Calculated properties

Calculations on Mn$_3$Ni (Pm$\bar{3}$m) with GAM (remark: doubtful: a missing or small moment may come from starting with too little spin, or none) yield a cell volume per atom of 10.5 Å³/atom.

With r²SCAN, we obtain for Cu₂CdGeSSe₃ (#8) (under 2 GPa) a cell volume per atom of 21.6 Å³/atom.

With PET-MAD-S 1.6 (machine-learned potential), we obtain for Hg$_6$S$_5$Se (Pmm2) a cell volume per atom of 26.7 Å³/atom.

With SCAN+rVV10, we obtain for gamma'-MoC (P6$_3$/mmc) (at a pressure of 4 GPa) a cell volume per atom of 10.2 Å³/atom.

Calculations on ZnCdN$_4$F$_4$ (C2/m) with HSE06+D3(BJ) yield a cell volume per atom of 15.3 Å³/atom.

With MACE-MPA-0 (machine-learned potential), we obtain for Al$_2$AsSb (P3m1) ((0001) in-plane biaxial strain of -0.5%) a cell volume per atom of 26.2 Å³/atom.

With r²SCAN, we obtain for CaMg$_3$H$_4$N$_4$ (P2) a cell volume per atom of 10.5 Å³/atom.

Calculations on Ca$_2$CuSi (Amm2) with r²SCAN yield a cell volume per atom of 24.1 Å³/atom.

With rev-vdW-DF2, we obtain for 2H-MoTe$_2$ (-1.5% uniaxial strain parallel to [0001]) a cell volume per atom of 25.2 Å³/atom. In experiments on unstrained MoTe2 (P63/mmc), the volume is 24.96 Å³/atom (diffraction).

Calculations on GaAlP$_2$ (P3m1) (+3% uniaxial strain parallel to [11$\bar{2}$0]) with LDA yield a cell volume per atom of 20.4 Å³/atom.

Calculations on ScPd$_2$Cu (P4/mmm) with BEEF-vdW yield a cell volume per atom of 15.7 Å³/atom.

Calculations on VTaGe$_4$ (C2/m) with HSE06 yield a cell volume per atom of 15.2 Å³/atom.

With r²SCAN+rVV10, we obtain for SnS (Cmc21) a cell volume per atom of 24.7 Å³/atom. When SnS (Pnma) is measured, the volume is 24.54 Å³/atom (diffraction).

Calculations on Sr2PtPd3 (R-3m) (-1.6% biaxial strain in the (10-10) plane) with r²SCAN yield a cell volume per atom of 19.8 Å³/atom.

With rVV10, we obtain for SnPtS3Se (Cm) (+1% uniaxial strain along [001]) a cell volume per atom of 22.7 Å³/atom.

Calculations on InGa$_2$AlSb$_3$As (Amm2) with r²SCAN yield a cell volume per atom of 28.9 Å³/atom.